Simulation summary

At the r2SCAN level, BaHg₃Te (barium mercury telluride) (P4/nmm) shows a plasmonic figure of merit −ε′/ε″ at 555 nm of 0.00, a reflectance R at λ = 555 nm of 39 %, a daylight transmittance at a film thickness of 10 nm of 37 % and a polarization contrast in reflectance at 555 nm of 10 points.

According to PBE0, ferroelectric LiNbO3 (R3c) has a computed Eg^dir of 5.95 eV and a crystallographic density Dx of 4.67 g/cm^3. Experiment gives LiNbO3 (R3c) a smallest direct gap of 4.12 eV (optical absorption) and a density of 4.7 g/cm³ (point group 3m, single crystal).

At the r2SCAN level, GaGe₂Te (R3m) shows a high-frequency dielectric constant ε∞ (r2SCAN) of 11.10.

At the r2SCAN+rVV10 level, CaCd₂Sb₂ (calcium cadmium antimonide) (P3̄m1) shows a DOS effective mass of electrons mde of 0.37 m₀, an effective electron mass mn* in the direction of lowest mass of 0.11 m₀, an effective electron mass mn* in the direction of largest mass of 1.11 m₀, a CB to CB+1 separation ΔE at the CBM k-point of 1.21 eV, a hole density-of-states effective mass of 0.56 m₀ and an effective hole mass mh* along the direction of smallest mass of 0.25 m₀.

According to r2SCAN, Be4PbAs3 (P4/mmm) has a volume per atom of 16.8 A^3/atom.

At the r2SCAN level, AgAu2Sn3Sb3 (R3m) shows a formation energy per atom of -0.01 eV atom⁻¹.

At the r2SCAN+rVV10 level, CsTlO (cesium thallium oxide) (F4̄3m) shows a computed band gap Eg of 1.72 eV.

At the r2SCAN level, TlP (thallium phosphide) (P3₁21) shows a crystallographic density Dx of 6.96 g/cm^3, a signed distance to the hull of all other phases (positive above) of 183 meV atom⁻¹, a cohesive energy of the solid of 2.60 eV atom⁻¹ and a density of states at the Fermi level of 0.30 per eV per atom.

At the HSE06 level, ZnSrSbF (P4/nmm) shows a computed band gap Eg of 0.56 eV.

At the r2SCAN+rVV10 level, filled Re3B-type V₃PN shows a formation energy per atom of -1.10 eV atom⁻¹.

At the r2SCAN, for the best-conducting or the mean polarisation level, ScMgCu4 (F-43m) shows an energy of the first plasmon for the polarisation of highest conductivity or averaged over polarisations of 12.22 eV.

At the r2SCAN+rVV10 level, the La-Au-Bi compound LaAuBi₂ (P4/nmm) shows a volume per atom of 27.6 A^3/atom.

According to r2SCAN, the Mg-Hg-In compound Mg₄HgIn (P4/mmm) has a volume per atom of 22.1 A^3/atom.

At the r2SCAN level, Ta₂AuC (tantalum gold carbide) (P6₃/mmc) shows a room-temperature resistivity of 19.8 μΩ·cm.

According to r2SCAN, of the electrons alone, at long wavelengths, La2GeF2 (P-3m1) has a refractive index of 3.133 and a birefringence of 1.047.

According to r2SCAN, L12 TaIr3 (Pm-3m) has a r2SCAN plasma frequency of 5.38 eV, a r2SCAN square-wire resistivity ρ (w = 8 nm, T = 300 K) of 25.3 μΩ·cm, a ρph(77 K) from Ziman's formula with r2SCAN of 1.13 μΩ·cm, a temperature coefficient of the phonon-limited resistivity at 300 K in r2SCAN of 0.36 % per K, a Drude relaxation time at 300 K (r2SCAN) of 21.8 fs and a r2SCAN electrical resistivity anisotropy ratio (max/min) of 1.

According to PBEsol, the Sc-Zr-Pt compound ScZrPt₂ (P3̄m1) has a crystallographic density Dx of 12.23 g/cm^3 and a density of states at the Fermi level of 0.76 per eV per atom.

According to r2SCAN, Rb₂PbSnO₃ (rubidium lead tin oxide) (R3m) has a volume per atom of 24.0 A^3/atom.

According to the Wannier-Mott model (on r2SCAN's masses and permittivity), PbHfO₃ (lead hafnium oxide) (R3c) has an exciton binding energy in the hydrogenic Wannier model of 0.119 eV and an exciton radius in the hydrogenic Wannier-Mott model of 10.9 Å.

According to r2SCAN, ZrVO3(PO4) (P-3) has an ε∞ of 3.14, a lowest optical phonon frequency of 28 cm⁻¹, a highest zone-centre phonon wavenumber with the longitudinal-optical (LO) correction of 1174 cm⁻¹, a maximum principal refractive index n_max of 1.77 and a max. principal BEC of Zr of 7.57 e.

According to r2SCAN, Cs2W2O7 (P-3m1) has a formation energy per atom of -2.29 eV atom⁻¹.

At the Boltzmann equation in r2SCAN+rVV10 level, YbBr₂ (ytterbium bromide) (Pnnm) shows an average κL at 300 K (BTE, r2SCAN) of 1.08 W m⁻¹ K⁻¹.

According to r2SCAN, of the electrons alone, at long wavelengths, LiCaSb (lithium calcium antimonide) (Pnma) has a birefringence of 0.042 and a refractive index of 3.010.

At the phonons alone in PBEsol, at 300 K level, Sc₂InTi₂N₃ (scandium indium titanium nitride) (P3m1) shows a 300 K mean free path of conduction electrons of 3.7 nm.